Computed values

At the r2SCAN+rVV10 level, KCuO (space group I4/mmm) shows a mean atomic volume of 19.1 Å³/atom. As measured, it has a volume of 19.82 Å³/atom (diffraction).

According to r2SCAN+rVV10, PbEuTe2 (space group P4/mmm) has a mean atomic volume of 34.6 Å³/atom.

According to r2SCAN+rVV10, BaSrAuGa (space group F-43m) has a mean atomic volume of 30.0 Å³/atom.

According to r²SCAN, Y2Co2I (space group R-3m) has a mean atomic volume of 23.7 Å³/atom.

According to r²SCAN, CoAcO3 (space group Pm-3m) has a mean atomic volume of 11.8 Å³/atom.

According to r²SCAN, KYNi4Ge4 (space group P4/mmm) has a mean atomic volume of 17.3 Å³/atom.

At the r²SCAN level, CrB-type HfAl shows a mean atomic volume of 18.8 Å³/atom.

According to r2SCAN+rVV10, ThSiTe (space group P4/nmm) has a mean atomic volume of 26.8 Å³/atom.

At the r²SCAN level, Gd3SnC (space group Pm-3m) shows a mean atomic volume of 24.2 Å³/atom.

According to r2SCAN+rVV10, LaCI (space group C2/m) has a mean atomic volume of 28.3 Å³/atom.

At the r2SCAN+rVV10 level, RbGeBr3 (space group R3m) shows a mean atomic volume of 33.7 Å³/atom. In experiments on RbGeBr3 (Pna21), the volume is 34.80 Å³/atom (diffraction).

According to r2SCAN+rVV10, ScGaS3 (space group Cmc2_1) has a mean atomic volume of 21.7 Å³/atom.